AgAlBr<sub>4</sub> in P-42c, tetragonal
functional: HSE
atomic volume: 36.7 Å³ per atom

fcc Zn, non-spin-polarized
functional: r²SCAN
atomic volume: 14.3 Å³ per atom
experiment: Zn (P63/mmc): volume = 15.21 Å³/atom (diffraction)

CsBrF<sub>6</sub> in R-3, rhombohedral
functional: HSE06+D3
atomic volume: 18.1 Å³ per atom
experiment: volume = 17.48 Å³/atom (diffraction)

LiCuF2 in R-3m
functional: HSE
atomic volume: 11.0 Å³ per atom